Computed values

We ran r2SCAN+rVV10 on TlF3 [Pnma] and found that its V/N is 12.2 Å^3/atom. Experimentally, it has a volume of 12.40 Å³/atom (diffraction).
We ran HSE06+D3 on geikielite (TiMgO3) [R-3] and found that its calculated band gap E_g is 5.42 eV. Experiment gives it a band gap of 3.7 eV (geikielite).
We ran r2SCAN+rVV10 on AlLiS2 [P-4m2] (face: (0 0 1)) and found that its area fraction of {001} facets in the Wulff shape is 14 %.
We ran r2SCAN meta-GGA on Nb12Si11B [Amm2] and found that its D_calc is 6.61 g/cm3, its decomposition energy ΔE_d (compound minus competing phases) is 68 meV/atom, its cohesive energy (E_coh) is 6.21 eV atom⁻¹ and its density of states at the Fermi level is 0.45 per eV per atom.
When the (1-12) surface of La4Bi2O9 [P1] is calculated with r2SCAN meta-GGA, the surface energy γ is 0.55 J m-2.
We ran the study of doping limits (r2SCAN, against HSE06's band edges) on Ti2Zn3O7 [Cmc21] and found that its n-type doping limit below the CBM is 0.63 eV and its p-type pinning level E_pin − E_VBM is 2.11 eV.
We ran r2SCAN+U on LuBi3O6 [P-1] and found that its ΔH_f is -1.94 eV atom⁻¹.
When CdHg2MgSe4 [I-42m] is calculated with r2SCAN+rVV10, the total magnetic moment per atom is 0.00 Bohr magnetons per atom.
When Mg2SeS [Pnma] is calculated with r2SCAN meta-GGA, the total magnetic moment per atom is 0.00 Bohr magnetons per atom.
We ran HSE06 hybrid DFT on CdSe [P63/mmc] and found that its calculated minimum direct band gap is 1.40 eV and its calculated band gap with SOC is 1.10 eV. As measured, CdSe (P63mc) has a band gap of 1.7 eV (bulk). As measured, CdSe (α, P63mc) has a band gap of 1.74 eV (298 K).
When a Hf32O15N32(11-1) slab [P1] is calculated with r2SCAN meta-GGA, the surface energy γ is 1.49 J m-2.
When CaFeGeSb2P6O24 [R3] is calculated with r2SCAN+U, the D_calc is 3.71 g/cm3.
We ran r2SCAN meta-GGA on Rh2Mo [Cmcm] and found that its bulk modulus K is 293 GPa.
We ran r2SCAN meta-GGA on ThSc8La7O24 [P1] and found that its bulk modulus K is 153 GPa.
When an Ir2CsB2(001) slab [I4/mmm] is calculated with r2SCAN meta-GGA, the work function is 1.37 eV.
We ran r2SCAN+rVV10 on Sn3K4GeO6 [R3] and found that its ΔH_f is -1.64 eV atom⁻¹.